Calculated properties

Q: What does DFT-r2SCAN give for Cs2Sc2Sn3O10 (C2/m)?
A: The magnetic moment is 0.00 μB per atom.

Task: estimate the DFT-r2SCAN result for GdGaH (Cmcm).
Answer: volume per atom 16.3 Å^3/atom

Task: estimate the DFT-r2SCAN result for NbPdP8 (P-31c).
Answer: shear elastic modulus 92 GPa and Young's modulus 221 GPa

Q: What does DFT-PBE give for Li6Ti2B6F5 (R-3m)?
A: The formation energy per atom is -1.86 eV per atom.

Q: What does r2SCAN+U give for kanoite (MgMnSi2O6) (element: Mg)?
A: The average binding energy per Mg atom is 6.03 eV, the average voltage for complete magnesium deintercalation is 3.02 V, the volume change upon magnesium uptake relative to the magnesium-free structure is 10.7 %, the energy above competing phases after complete Mg removal is 91 meV atom⁻¹ and the energy above the convex hull with all magnesium removed is 91 meV atom⁻¹.

Task: estimate the r2SCAN with spin-orbit coupling result for K2CuAs (Cmcm).
Answer: E_inv (r2SCAN, negative for inverted bands) 1.46 eV

Task: estimate the HSEsol result for CsAu3Te2 (P-3m1).
Answer: formation energy per atom -0.41 eV per atom

Experiment gives LuFe2O4 (R-3m) a net moment of 0.414 μB/atom (a saturated moment, from the magnetisation).
Q: What does r2SCAN+U give for LuFe2O4 (Pm)?
A: The highest magnetic moment on any atom is 3.83 Bohr magnetons, the magnetisation μ0M is 0.00 T and the magnetic energy difference ΔE = E_other − EFM (lowest-energy other order) is -82 meV per magnetic atom.

Task: estimate the DFT-HSE06 result for Sc2O2Se (P63/mmc).
Answer: calculated smallest direct gap 2.81 eV

Task: estimate the DFT-PBEsol result for LiZrNi2H6 (P4/mmm).
Answer: magnetic moment 0.00 μB per atom

Task: estimate the DFT-HSE06 result for Y2Th2O7 (R-3m).
Answer: calculated VBM–CBM gap 5.70 eV

Task: estimate the DFT-PBE result for spinel ZnCo2S4.
Answer: calculated smallest direct gap 0.68 eV

Task: estimate the r2SCAN+D4 result for C5H10PN (P1).
Answer: volume per atom 9.9 Å^3/atom

Q: What does DFT-PBE give for TlI (I41/a)?
A: The magnetic moment is 0.00 μB per atom.

Task: estimate the DFT-HSE06 result for BaSr3CaO5 (I4mm).
Answer: calculated VBM–CBM gap 3.78 eV

Q: What does DFT-r2SCAN give for ZrFe2Ir5 (I4/mmm)?
A: The D_calc is 16.78 g/cm³, the E_compound − E_competing phases is 50 meV atom⁻¹, the E_coh is 6.78 eV per atom and the Fermi-level density of states is 0.39 per eV per atom.

Task: estimate the DFT-r2SCAN result for Li7GaSi2 (R3m).
Answer: formation energy per atom -0.23 eV per atom

Task: estimate the DFT-r2SCAN result for RbCdHfTaO6 (P21/m).
Answer: magnetic moment 0.00 μB per atom

Task: estimate the DFT-HSE06 result for RbLa2CuS6 (C2/c).
Answer: calculated smallest direct gap 2.46 eV

Task: estimate the r2SCAN linear response result for Ac2Cu2O5 (Pbam).
Answer: θCW (linear response) -165 K and Néel temperature in the mean-field approximation (linear response) 424 K

Q: What does DFT-r2SCAN give for NaIrIn2 (Cmcm)?
A: The magnetic moment is 0.00 μB per atom.

Q: What does DFT-HSE06 give for Tl4(OCN)Cl3 (R3m)?
A: The calculated smallest direct gap is 3.24 eV.

Task: estimate the r2SCAN+U+rVV10 result for MnMo2O4 (I41/amd).
Answer: formation energy per atom -1.99 eV per atom

Q: What does DFT-r2SCAN give for double perovskite Sr2VMoO6?
A: The magnetic moment is 0.00 μB per atom.